Computed values

| crystal | symmetry | case | theory | volume per atom [A^3/atom] | lab value |
|---|---|---|---|---|---|
| NiGe | P63/mmc | - | SCAN+rVV10 | 13.4 | NiGe (Pnma): volume = 13.40 Å³/atom (diffraction) |
| antiperovskite SnSr3O | Pm-3m | -1% (001) biaxial strain | PBEsol | 26.2 | - |
| ordered NiSe1.5S0.5 | C2/m | C2/m configuration, 33% heteroatomic pairs | r2SCAN+D3(BJ) | 17.2 | - |
| Ni5Co3 | P4/mmm | - | PBEsol | 10.4 | - |
| NbCrSr2O6 | C2/m | magnetic ordering: ferromagnetic | PBEsol | 12.0 | - |
| Ti2WTa3C6 | P-3m1 | - | PBEsol | 10.5 | - |
| Pt2Ag3NiIr | Cm | - | SevenNet-l3i5 (machine-learned potential) | 15.9 | - |
| CuCs2Te2 | C2/m | - | MACE-MPA-0 (machine-learned potential) | 39.9 | - |
| PtTiSi2 | Pmmm | -3% axial strain in the [010] direction | r²SCAN | 14.2 | - |
| Hf2TiS2Se4 | P3m1 | at 0.5 GPa | rVV10 | 23.4 | - |
| Zn2CdSTe2 | C222 | - | HSE06 | 24.9 | - |
| ordered GeSe0.5Te0.5 | Cm | - | LDA | 23.5 | - |